SevenNet-l3i5 (machine-learned potential) run on tetragonal ZrCo2Si2 [No. 139], biaxially strained by +1% in the (001) plane finished: volume = 13.7 Å³/atom
LDA run on geikielite (magnesium titanium trioxide) [No. 148] finished: volume = 9.9 Å³/atom; vs experiment: volume = 10.25 Å³/atom (diffraction)
PET-OMat-S (machine-learned potential) run on tetragonal GaLaAs [No. 119] finished: volume = 24.2 Å³/atom
PET-MAD-S 1.6 (machine-learned potential) run on orthorhombic PdPtSi2 [No. 31], +1.5% uniaxial deformation along [010] finished: volume = 15.0 Å³/atom